{"formula": "KLiCdTe₂", "sg": "I-4m2", "xc": "PBEsol", "remark": "without LO-TO splitting", "highest zone-center phonon frequency [cm⁻¹]": 284}
{"formula": "CdHgS₂", "sg": "R3m", "case": "at 4.5 GPa", "xc": "PBEsol", "remark": "without LO-TO splitting", "highest zone-center phonon frequency [cm⁻¹]": 320}
{"formula": "HgZnSeS", "sg": "Cc", "case": "+2.4% uniaxial strain along [010]", "xc": "PBEsol", "remark": "without LO-TO splitting", "highest zone-center phonon frequency [cm⁻¹]": 303}
{"formula": "F (fluorine)", "sg": "C2/m", "case": "at 4.5 GPa", "xc": "HSE06+D3", "remark": "without LO-TO splitting", "highest zone-center phonon frequency [cm⁻¹]": 1110}
{"formula": "Al4InNPAs3", "sg": "Cm", "case": "on the lattice of Al4GaNPAs3", "xc": "r²SCAN", "remark": "without LO-TO splitting", "highest zone-center phonon frequency [cm⁻¹]": 733}
{"formula": "chalcopyrite ZnSiP2", "sg": "I-42d", "xc": "r2SCAN+D3(BJ)-ATM", "remark": "without LO-TO splitting", "highest zone-center phonon frequency [cm⁻¹]": 495, "experimental value": "highest zone-centre phonon = 494 cm⁻¹ (optical phonon spectroscopy)"}
{"formula": "Ca2Y6Ga3Si", "sg": "I4mm", "xc": "PBEsol", "remark": "without LO-TO splitting", "highest zone-center phonon frequency [cm⁻¹]": 251}
{"formula": "Hf₂ZrIr₆Pt₃", "sg": "C2/m", "xc": "PBEsol", "remark": "without LO-TO splitting", "highest zone-center phonon frequency [cm⁻¹]": 218}
{"formula": "MgPb2ZnSe4", "sg": "P-42m", "xc": "LDA", "remark": "without LO-TO splitting", "highest zone-center phonon frequency [cm⁻¹]": 263}
{"formula": "LiCuInAlTe₄", "sg": "I-4", "case": "+1% uniaxial strain along [110]", "xc": "PBEsol", "remark": "without LO-TO splitting", "highest zone-center phonon frequency [cm⁻¹]": 364}
{"formula": "Mg₂CdZn₃O₆", "sg": "P3m1", "case": "+1.6% biaxial strain in the (10-10) plane, other dimensions held", "xc": "PBEsol", "remark": "without LO-TO splitting", "highest zone-center phonon frequency [cm⁻¹]": 584}
{"formula": "CaZr2Ir2", "sg": "I4/mmm", "case": "+1.5% biaxial strain in the (001) plane", "xc": "HSE06", "remark": "without LO-TO splitting", "highest zone-center phonon frequency [cm⁻¹]": 237}